Compound; Symmetry; Case; experiment; Functional; Remark; Result
ScAlN2; I41/amd; (001) surface, 6.3 Å film; -; WC; -; theoretical smallest direct gap 1.469 eV
MgHg2Te3; I-4m2; (100) surface, 9.2 Å film; -; WC; -; electron affinity 4.16 eV
CuSeO4 (copper selenate); Cmcm; -; -; DFT (PBE); -; magnetic moment 0.17 μB/atom
GaInSe2; R3m; -; -; DFT-LDA; doubtful: the gap is so narrow that the bands may be crossed or inverted; theoretical band gap 0.13 eV
NbTa2B2; P4/mbm; -; -; DFT-LDA; doubtful: it includes the strain energy of another functional's geometry; energy of mixing from Nb3B2 and Ta3B2 in the P4/mbm structure 3.233 meV/atom
MoSTe; R3m; -; -; hybrid DFT (HSE06); -; theoretical smallest direct gap 1.842 eV
MoWSi4(110) slab; Cmme; 5.9 Å thick film; -; PET-MAD-S 1.6 (machine-learned potential); -; surface energy 2.51 J/m2
CsSrBr3 (cesium strontium bromide); Pnma; (001) face, 8.1 Å thick film; -; HSE06@PBE; -; ionization potential 7.21 eV
ThSiO4; I41/amd; (110) surface, 12.6 Å film; -; HSEsol; -; electron affinity 2.29 eV
SnSi3CGe3(010) slab; Cm; 3.8 Å thick film; -; DFT (PBEsol); -; "mean distance to the nearest neighbour 2.128 Å; distance between the film's outermost nuclei 3.544 Å; shortest distance between two atoms 1.803 Å"
FeCo2; P-3m1; (11-20) surface, 6.2 Å film; -; revPBE; -; magnetic moment 2.03 μB/atom
Mo4SeS3Te4; -; two-dimensional structure; -; DFT (PBE); doubtful; ionization potential 4.50 eV
NiVSi(110) slab; F-43m; 3.8 Å thick film; -; DFT (PBEsol); -; surface energy 2.24 J/m2
Ge2SiC(11-20) slab; P3m1; 8.8 Å thick film; -; DFT-LDA; -; density of states within about 0.2 eV of the Fermi level 0.097 states/eV per atom
MgZn3O4; P3m1; -; Mg0.25Zn0.75O (alloy, wurtzite, P63mc): band gap 3.8 eV (film, 300 K, optical absorption); hybrid DFT (HSE06); -; "theoretical widest gap near the Fermi level 2.822 eV; theoretical gap between filled and empty levels 2.822 eV"
GaRhTh; P31m; neutral thorium-on-rhodium antisite (next to 3 Ga and 6 Th), 27-atom simulation cell; -; DFT (r2SCAN); -; density of states within about 0.4 eV of the Fermi level 0.643 states/eV per atom
MoWSSe3; P3m1; neutral vacant sulfur site, supercell size: 24 atoms, reference: pure elements; -; MACE-MPA-0 (machine-learned potential); doubtful: it includes the strain energy of another functional's geometry; formation energy 2.83 eV
GaAl2In9Se12; P31m; -; -; MACE-MPA-0+D3(BJ) (machine-learned potential); -; bulk modulus 31 GPa
Pt2SSe3; Pm; two-dimensional structure, 2-layer; -; r2SCAN+rVV10; doubtful; electron affinity 4.50 eV
TiSrLiH6; F-43m; substitutional zinc on the lithium site, 1/4 substitution; -; DFT (r2SCAN); -; theoretical gap between filled and empty levels 0.000 eV
α-PbF2; Pnma; (010) surface, 9.6 Å film; -; DFT (r2SCAN); -; electron affinity 1.66 eV
SiSSe; P3m1; -; -; optB88-vdW; -; volume 20.3 Å³/atom
FeGeNi4O8; F-43m; -; -; DFT (PBE); "not the ground state; doubtful"; magnetic moment 0.86 μB/atom
PtSnHfSe6; P3m1; substitutional bismuth on the tin site, 1/4 substitution; -; PBE+D3(BJ); doubtful; "net spin moment of the cell 0.454 μB; largest spin moment on one atom 0.027 μB"